In experiments on CsAuSe3 (C2/c), the volume is 31.67 Å³/atom (diffraction). When CsAuSe3 [C2/c] is calculated with DFT-PBE, the V/N is 34.9 Å^3/atom.